DFT results

crystal	symmetry	system	theory	result	experimental value
rutile GeO2	-	-	DD-r2SCANH with spin-orbit coupling	smallest vertical gap relative to the band gap Eg, both from DD-r2SCANH 0.00 eV	-
Li2B2S5	Cmcm	(111) surface	r2SCAN+rVV10	surface energy σ 0.22 J/m²	-
Ta2N	P-31m	-	r2SCAN meta-GGA	shear modulus of elasticity 163 GPa; Young's modulus (Y) 415 GPa	Ta2N (P63/mmc): Young's modulus 350 GPa (as-sputtered, less dense than annealed film, on sapphire, nanoindentation)
MgAl2O4 spinel	Fd-3m	-	r2SCAN+rVV10	formation energy from the elements -3.30 eV per atom	formation enthalpy -2300.3 kJ/mol (spinel, 298 K)
intermetallic Fe3Co3Ga2	No. 47	-	PBEsol+DMFT at 600 K with a fixed double counting, paramagnetic	PM-state E_gap (DMFT) 0.0 eV; largest DMFT instantaneous on-site magnetic moment (z component) 2.69 μB; maximum single-axis long-lived local moment of the paramagnetic phase from DMFT 2.45 μB	-
intermetallic Mn2Ga3	No. 164	(01-12) face	r2SCAN meta-GGA	vacuum work function 4.43 eV	-
vaterite-type GdBO3	No. 15	-	r2SCAN meta-GGA	average volume per atom 11.3 Å³/atom	volume 11.34 Å³/atom (293 K, diffraction)
lithium silver phosphide (Li2AgP)	No. 194	-	r2SCAN meta-GGA	magnetic moment 0.00 μB per atom	-